DFT results

In experiments on CuAlO2 (R-3m), the volume is 10.04 Å³/atom (diffraction). At the LDA level, CuAlO$_2$ in R3m, rhombohedral shows a cell volume per atom of 10.6 Å³ per atom.
At the PET-OMAD-S (machine-learned potential) level, InAl$_2$ in P-3m1, trigonal shows a cell volume per atom of 19.6 Å³ per atom.
At the GGA-PBEsol level, Fe$_3$Ni$_2$ in C2/m, monoclinic ((100) plane strained biaxially by +1.2%) shows a cell volume per atom of 11.0 Å³ per atom.
At the LAK level, HfSiC$_2$ in P3m1, trigonal shows a cell volume per atom of 13.3 Å³ per atom.
At the LDA level, Cs2SnPbCl6 in P4/mmm shows a cell volume per atom of 32.5 Å³ per atom.
According to GGA-PBEsol, Mg2SnSiO6 in Cc has a cell volume per atom of 11.5 Å³ per atom.
At the PET-OMat-S (machine-learned potential) level, CoPd in R-3m, rhombohedral shows a cell volume per atom of 13.4 Å³ per atom.
According to GGA-PBEsol, ordered GaP$_{0.5}$As$_{0.5}$ in Pm, monoclinic has a cell volume per atom of 21.3 Å³ per atom.
According to MACE-MPA-0 (machine-learned potential), CoAg in R-3m, rhombohedral (at 9 GPa) has a cell volume per atom of 13.8 Å³ per atom.
At the GGA-PBEsol level, Cr$_3$TlB$_4$ in Pmmm, orthorhombic shows a cell volume per atom of 9.7 Å³ per atom.
Experiment gives CdF2 (Fm-3m) a volume of 13.03 Å³/atom (diffraction). At the GGA-PBE level, fluorite CdF2 in Fm-3m shows a cell volume per atom of 13.8 Å³ per atom.
According to LDA, B3N2Sb in P63/mmc has a cell volume per atom of 13.1 Å³ per atom.